DFT results

Sb₂SeTe₂, ultrathin sheet / GGA-PBEsol / a: 4.162 Å / thickness d from the bottommost to the topmost atom: 7.216 Å
RhPtAl2 (P4/mmm), (110) surface, 4.4 Å film / PET-OMAD-S (machine-learned potential) / E_surf: 1.46 J/m2
MoSTe, neutral V_Te in a sheet, 36-atom simulation cell / HSE (remark: doubtful) / electron affinity χ: 3.66 eV
monoclinic SnTiS₄ (C2/m), ultrathin sheet, 2L / PBE+D3(BJ) / cleavage energy E_cl: 0.41 J/m2
Si7P (Amm2), middle pair / GGA-PBEsol / shortest P–P distance: 3.823 Å
Mg3FCl5 (P3m1), neutral Cl interstitial, 36-atom cell, from the pure elements / DFT-LDA (remark: doubtful: it includes the strain energy of another functional's geometry) / defect formation energy: 0.69 eV
monoclinic Ni₂BaAs₂ (C2/m), (001) face, film thickness 11.9 Å / GGA-PBEsol / calculated energy band gap: 0.00 eV [observed: bulk Ni2BaAs2 (C2/m): band gap 0 eV (a metal, no gap)]
orthorhombic W₄Ti (Fmmm), (010) face, film thickness 6.7 Å / GGA-PBE (remark: doubtful: it includes the strain energy of another functional's geometry) / E_surf: 3.09 J/m2